Calculated properties

Within PBEsol, tetragonal Al₂CH₂ [I-4m2, #119] is found to have a hole mass (harmonic mean over directions) of 0.948 m_e. rhombohedral GaB₁₂C₂ [R-3m, #166] ([0001] axis strained by +2.4%, remaining dimensions unchanged) was studied in PBEsol, where its mean distance to the nearest neighbour equals 1.700 Å, its shortest distance from B to its first shell of neighbours equals 1.584 Å and its longest distance from B to its first shell of neighbours equals 1.894 Å. Within PBE, trigonal NiZn₂O₃ [P-3m1, #164] (in the unit cell of Mn₂NiO₃) is found to have a net magnetic moment of 0.00 μB per atom. LiNbO3-type MgTiO3 [R3c] was studied in r2SCAN+rVV10, where its bulk modulus equals 182 GPa. In the lab, MgTiO3 (R-3) shows a bulk modulus of 161 GPa (single crystal, high-pressure single-crystal X-ray diffraction).